First-principles data

Ga2PCl (P-6m2)
functional: HSE03
calculated band gap: 1.24 eV

TaVSe5 (Pm)
functional: PBEsol
density: 5.377 g/cm³
mean distance to the nearest neighbour: 2.383 Å
lattice constant a: 6.550 Å
lattice constant b: 3.878 Å
lattice constant c: 7.622 Å
β of the conventional cell: 90.39 °

orthorhombic Ga4PAs3 (Amm2), +3.6% [100] uniaxial strain
functional: PBE
remark: doubtful: the gap is so narrow that the bands may be inverted
electron effective mass: 0.02 electron masses
experiment: GaP0.25As0.75 (alloy, F-43m): electron mass = 0.15 m_e (5.7e+18 carriers per cm³, 300 K, n-type, reflectivity and Faraday rotation)

tetragonal IrAl2 (P4/mmm), +1.5% strain along [110], no Poisson relaxation
functional: PBEsol
density of states within about 0.2 eV of the Fermi level: 0.332 states/eV per atom
mean Fermi velocity: 8.231 10⁵ m/s
energy relative to the unstrained cell: 2.240 meV/atom
uniaxial stress, positive in tension: 2.909 GPa

rhombohedral Sn5GeSi4 (R3m), +2% (11-20) biaxial strain
functional: PBEsol
strain normal to the (11-20) plane: -1.654 %

monoclinic TaVO5 (P21/m), +3.6% (001) biaxial strain, out-of-plane dimension fixed
functional: PBE+D3(BJ)
remark: doubtful
electron effective mass: 2.00 electron masses

orthorhombic ZrTiSi2 (Pmn21)
functional: PET-OMAD-S (machine-learned potential)
shear modulus (Hill average): 93.06 GPa
Young's modulus (Hill average): 229.0 GPa
Poisson's ratio (Hill average): 0.230
longitudinal speed of sound in a polycrystal: 7.218 km/s
transverse speed of sound in a polycrystal: 4.273 km/s
elastic Debye temperature: 560.3 K

hexagonal Ba2MgTe3 (P-6)
functional: PET-OMat-S (machine-learned potential)
elastic constant C11: 35.42 GPa
elastic constant C12: 25.56 GPa
elastic constant C13: 9.98 GPa
elastic constant C33: 21.80 GPa
elastic constant C44: -3.09 GPa

trigonal BAlPSb (P3m1)
functional: MACE-MPA-0 (machine-learned potential)
shear modulus (Hill average): 28.03 GPa
Young's modulus (Hill average): 75.03 GPa
elastic constant C11: 135.7 GPa
elastic constant C12: 64.21 GPa
elastic constant C13: 47.54 GPa
elastic constant C33: 112.8 GPa

infinite-layer CaCuO2
functional: PBE+D4
calculated band gap: 0.00 eV
experiment: band gap = 1.5 eV

hexagonal SrNi2Ag3 (P6/mmm), +0.5% (0001) biaxial strain
functional: PBEsol
strain normal to the (0001) plane: -0.392 %

rutile-type silica
functional: AM05
volume: 7.9 Å³ per atom
experiment: volume = 7.76 Å³/atom (diffraction)

rhombohedral SrCaTe2 (R-3m)
functional: PBE
volume: 35.3 Å³ per atom

TiSnSe4, sheet
functional: PBEsol
work function: 5.76 eV

B20 CoSi (P213), +0.5% biaxial strain in the (001) plane
functional: PET-OMat-S (machine-learned potential)
lowest optical phonon at the zone centre (negative if imaginary): 176.2 cm⁻¹

Na3TaNb2O9 (P-3m1), +3% biaxial strain in the (0001) plane
functional: SevenNet-l3i5 (machine-learned potential)
energy relative to the unstrained cell: 19.04 meV/atom
mean in-plane stress, positive in tension: 7.921 GPa

Cs2TaNbS6 (Fm-3m)
functional: PET-MAD-S 1.6+D3(BJ) (machine-learned potential)
shear modulus (Hill average): 52.80 GPa
Young's modulus (Hill average): 130.8 GPa
elastic constant C11: 170.5 GPa
elastic constant C12: 39.83 GPa
elastic constant C44: 45.77 GPa

La2CoNi (R3m), at 2 GPa
functional: rev-vdW-DF2
volume: 24.1 Å³ per atom

tetragonal BaCaHfTiO6 (I-4)
functional: optB88-vdW
calculated smallest direct gap: 2.902 eV

orthorhombic Ca2ZrTiO6 (Amm2)
functional: PBEsol
volume: 13.0 Å³ per atom

tetragonal CsSnClIBr (P4/mmm), +2.4% [100] uniaxial strain
functional: PBE0@PBE
calculated smallest direct gap: 1.445 eV

hexagonal Mn6PtAl2 (P-62m), at a pressure of 5 GPa
functional: SCAN
remark: doubtful
volume: 11.4 Å³ per atom

orthorhombic RbLaAl2Ge2 (Pmm2)
functional: PET-MAD-S 1.6 (machine-learned potential)
volume: 26.0 Å³ per atom

trigonal Zr3CN2 (P-3m1), -1% (0001) biaxial strain
functional: PBE
density of states within about 0.2 eV of the Fermi level: 0.296 states/eV per atom